Calculated properties

C15 HfV2 (space group Fd-3m) | DFT (PBE) | volume 16.3 Å³/atom [measured: volume 16.80 Å³/atom (diffraction)]
β-MnS | PBE+U | volume 23.1 Å³/atom [measured: volume 21.95 Å³/atom (diffraction)]
rock-salt AgF (space group Fm-3m) | BEEF-vdW | volume 16.6 Å³/atom [measured: volume 14.89 Å³/atom (diffraction)]
Na2Ti2As2O (space group I4/mmm) | DFT (r2SCAN) | volume 17.9 Å³/atom
Mg7Si4O14(OH)2 (space group C2) | r2SCAN+D4 | volume 9.2 Å³/atom [measured: Mg7Si4O14(OH)2 (Pmma): volume 9.28 Å³/atom (diffraction)]
AgNbO3 (space group Pbcm) | DFT (PBE) | volume 12.6 Å³/atom [measured: volume 12.15 Å³/atom (292 K, diffraction)]
srebrodolskite (Ca2Fe2O5) | r2SCAN+rVV10 | volume 12.2 Å³/atom [measured: volume 12.40 Å³/atom (diffraction)]
Li2Mo2O5(SeO3)2 (space group Pmn2_1) | DFT (PBEsol) | volume 13.1 Å³/atom
NaCl-type GdAs | r2SCAN+D3 | volume 25.1 Å³/atom [measured: volume 25.08 Å³/atom (diffraction)]
Cd4P2I3 (space group Pbca) | revPBE+D3 | volume 28.1 Å³/atom [measured: volume 28.83 Å³/atom (diffraction)]
PtPb (space group P6_3/mmc) | PET-MAD (a learned potential that was trained on r2SCAN), at its own relaxed structure and not DFT's | volume 22.5 Å³/atom [measured: volume 21.49 Å³/atom (diffraction)]
body-centered cubic Ag3PO4 | MS2 | volume 13.6 Å³/atom [measured: volume 13.68 Å³/atom (diffraction)]
alpha-ZrW2O8 | DFT (PBE) | volume 18.2 Å³/atom [measured: volume 17.44 Å³/atom (diffraction)]
HgCl (space group I4/mmm) | DFT (r2SCAN) | volume 28.3 Å³/atom [measured: volume 27.35 Å³/atom (diffraction)]
MoI2 (space group Cmce) | SCAN | volume 37.3 Å³/atom [measured: volume 34.64 Å³/atom (diffraction)]
rutile IrO2 | B3LYP | volume 10.8 Å³/atom [measured: volume 10.68 Å³/atom (diffraction)]